Simulation summary

Calculations on InVO4-III with r2SCAN, Reuss's bound, as under hydrostatic pressure yield a bulk modulus B_0 of 81 GPa. Experiment gives InVO4 (Cmcm) a bulk modulus of 69 GPa (powder, synchrotron X-ray diffraction in a diamond-anvil cell). With RPBE, we obtain for CaCu5-type LaNi5 a bulk modulus B_0 of 123 GPa. As measured, it has a bulk modulus of 126.8 GPa (single crystal). Calculations on CdCr2Se4 spinel with rVV10 yield a bulk modulus B_0 of 67 GPa. Experiment gives CdCr2Se4 (Fd-3m) a bulk modulus of 81 GPa (powder, 300 K, synchrotron XRD in helium). With optB86b-vdW, we obtain for KF [Fm-3m, #225] a bulk modulus B_0 of 34 GPa. In the lab, it shows a bulk modulus of 30.5 GPa (NaCl structure, 298 K, adiabatic).